First-principles data

Task: estimate the r2SCANh result for a neutral vacancy on the vanadium sublattice in scheelite-type yttrium vanadate [#88] (supercell of 24 atoms).
Answer: calculated widest gap near the Fermi level 1.938 eV, calculated gap between filled and empty levels 0.000 eV, net spin moment of the cell 5 μB and largest spin moment on one atom 1.157 μB
When undoped YVO4 (I41/amd) is measured, the optical gap is 3.7 eV (powder, 295 K, inflection point of the photoluminescence excitation edge).

Q: What does LDA give for a bromine dopant on an oxygen site in CdI2-type nickel(IV) oxide (with 16.7% bromine) (remark: doubtful: the moment doesn't fit the electron count, so bands are partly filled on this k-mesh)?
A: The net spin moment of the cell is 0.897 μB and the largest spin moment on one atom is 0.194 μB.